Crystal; Symmetry; Case; Method; Remark; Result; experimental value
tetragonal ordered Ga0.5Al0.5Sb; P-4m2, No. 115; -; an optimally tuned hybrid (PBE-based, with a spin-orbit correction); -; excess of the minimum direct energy gap over E_g as predicted by the optimally tuned hybrid 0.00 eV; -
garnet-type Al2Co3O12Si3; -; V_O^{0} center, O-rich regime; r2SCAN+U; -; ΔE_f 6.23 eV; -
orthorhombic GaY; Cmcm, No. 63; -; DFT (r2SCAN); -; "shear modulus 49 GPa; Young's modulus E 121 GPa"; -
hexagonal Ba3CuSb2Sr3(10-10) slab; P-62m, No. 189; -; DFT (r2SCAN); -; WF 2.03 eV; -
V4Si4O13; P-1; -; r2SCAN+U; -; bulk elastic modulus 126 GPa; -
orthorhombic Mg2Se8Sn2Ti(010) slab; P212121, No. 19; -; DFT (r2SCAN); -; valence band maximum below the vacuum level 6.10 eV; -
RhPd3ZnIn3; P4/nmm; -; DFT (r2SCAN); -; heat of formation -0.54 eV per atom; -
tetragonal FePt2Zn(213) slab; I4/mmm, No. 139; -; DFT (r2SCAN); -; surface energy 1.88 J/m^2; -
monoclinic O6Rh3Y(11-2) slab; C2/m, No. 12; -; DFT (r2SCAN); -; surface energy 1.67 J/m^2; -
orthorhombic Pd2Ti; Immm, No. 71; -; DFT (r2SCAN); -; "crystal density 9.51 g cm⁻³; signed distance to the hull of all other phases (positive above) -11 meV/atom; cohesive energy 4.94 eV per atom; N(E_F) 0.46 per eV per atom"; -
rhombohedral Bi3O6Y; R-3, No. 148; Pb_Bi center; derived from HSE06, and from the study of a defect (r2SCAN, against HSE06's band edges); -; depth of the dopant acceptor level from the nearest band edge 1.05 eV; -
NaGdGe28Te6Se24; P1; -; DFT (r2SCAN); the magnetic order is undecided; net magnetization 0.12 Bohr magnetons per atom; -
Rb7Sc15S18; R-3; (0001) surface; r2SCAN+rVV10; -; surface energy 0.09 J/m^2; -
tetragonal MgPd3S4; I4/mmm, No. 139; -; DFT (r2SCAN); -; net magnetization 0.00 Bohr magnetons per atom; -
LuMg7; P-43m; -; DFT (r2SCAN); -; V/N 23.5 A^3/atom; -
cubic Pt7Zr; Fm-3m, No. 225; -; DFT (r2SCAN); -; net magnetization 0.00 Bohr magnetons per atom; -
trigonal Au2Rh3Zr; P-3m1, No. 164; -; DFT (r2SCAN); -; "crystal density 13.74 g cm⁻³; signed distance to the hull of all other phases (positive above) 29 meV/atom; cohesive energy 5.27 eV per atom; N(E_F) 0.53 per eV per atom"; -
NbCoAl; Pnma; -; DFT (r2SCAN); -; "largest local moment 1.69 μB; volume magnetization μ_0M 0.54 T; Fermi-level spin polarization magnitude 40 %; ferromagnetic stabilization energy relative to the lowest competing magnetic order 21 meV per magnetic atom"; -
tetragonal BaO2; I4/mmm; -; r2SCAN+U+rVV10; -; crystal density 5.74 g cm⁻³; density = 5.43 g/cm³ (tetragonal)
rhombohedral F27H24Mg7N6Rb3Ru2; R-3, No. 148; -; hybrid DFT (HSE06); -; heat of formation -1.98 eV per atom; -
rhombohedral In9S8; R3m, No. 160; -; r2SCAN+rVV10; -; "crystal density 4.30 g cm⁻³; signed distance to the hull of all other phases (positive above) 97 meV/atom; cohesive energy 3.40 eV per atom; N(E_F) 0.25 per eV per atom"; -
tetragonal InNaTe2; I-42d, No. 122; -; HSE06+D3; -; theoretical bandgap energy 2.17 eV; -
tetragonal Au3Hf6Os4; I4/mmm, No. 139; -; DFT (r2SCAN); -; V/N 17.7 A^3/atom; -
triclinic Ge16LiMg15SSb31; P1, No. 1; -; HSEsol; -; theoretical bandgap energy 0.78 eV; -
hexagonal Ba3Ni2O9Pt; P63/mmc, No. 194; face: (2 1 6); a learned potential, on slabs that it relaxed and DFT didn't; -; "Wulff-averaged surface energy from slabs optimized by a machine learning interatomic potential without DFT relaxation 0.98 J/m^2; Wulff area fraction of the main facet family from slabs relaxed with a machine-learning potential but not with DFT 72 %; flatness of the Wulff polyhedron based on surface slabs relaxed only with a machine-learned force field 1; Wulff shape elongation (MLIP-relaxed slabs, no DFT relaxation) 2.39; Wulff particle sphericity Ψ (surface slabs relaxed by a machine-learning force field, not DFT) 0.85; A({216})/A_total in the Wulff construction (slabs relaxed by MLIP only, not DFT) 7 %"; -
tetragonal CoNbO4; I41md, No. 109; -; hybrid DFT (HSE06); -; theoretical bandgap energy 3.28 eV; -
spinel MgV2O4; Fd-3m; -; SCAN; -; V/N 10.6 A^3/atom; volume = 10.66 Å³/atom (diffraction)
triclinic S18Sc17Se18Sn; P1, No. 1; -; DFT (r2SCAN); -; signed distance to the hull of all other phases (positive above) 83 meV/atom; -
orthorhombic IrOs2W; Cmcm, No. 63; -; DFT (r2SCAN); -; heat of formation -0.22 eV per atom; -
monoclinic Ca3ErLiO5; Cc, No. 9; -; DFT (r2SCAN); -; V/N 13.1 A^3/atom; -
triclinic Ba6O25Sr4V6; P1, No. 1; -; hybrid DFT (HSE06); -; theoretical direct gap E_g^dir 3.68 eV; -
trigonal CaHf6Li18Mg2N24Zr6; P-3m1, No. 164; -; DFT (r2SCAN); -; "shear modulus 127 GPa; Young's modulus E 298 GPa"; -